Calculated properties

## C15 yttrium dialuminide
BEEF-vdW results
bulk modulus: 83 GPa
measured: bulk modulus = 80 GPa

## Lu₅Sn₃ in P6₃/mcm, No. 193
vdW-DF-cx results
lattice constant a: 8.657 Å
lattice constant c: 6.282 Å

## beta-SrCN2 in R-3m
DFT-HSE06 results
calculated least direct gap: 5.34 eV

## rock salt yttrium nitride
DFT-PBEsol results
lattice constant a: 4.856 Å
measured: a = 4.877 Å (NaCl type, 296 K)

## rock salt calcium selenide
OFR2 results
calculated band gap: 2.22 eV
measured: band gap = 3.85 eV (NaCl type, single crystal, 2 K, indirect, X conduction band to Γ valence band)

## CaSi₂B₂O₈ in Pnma, No. 62
RPBE results
lattice constant a: 8.254 Å
lattice constant b: 7.879 Å
lattice constant c: 8.945 Å
measured: a = 8.037, b = 7.722, c = 8.757 Å (298 K, diffraction, on the paper's own axes)

## CrS in C2/c
MACE-MPA-0 (a learned potential that was trained on PBE), at its own relaxed structure and not DFT's results
remark: in space group P6_3/mmc
formation energy: -0.46 eV/atom
measured: formation enthalpy = -155.6 kJ/mol (monoclinic, 298 K)

## B2 cesium auride
optB88-vdW results
formation energy: -0.49 eV/atom

## Al₂W₃O₁₂ (aluminum tungstate) in Pbcn, No. 60
BLYP results
remark: the highest polar mode's
TO phonon at Γ: 997 cm⁻¹

## cubic barium zirconate in Pm3̄m, No. 221
r²SCAN+D4 results
bulk modulus: 165 GPa

## scheelite lithium gadolinium fluoride
BLYP results
spin moment of Gd: 6.83 μB

## K2Hg3Sn2S8 in Aea2
DFT-HSE06 results
calculated least direct gap: 2.94 eV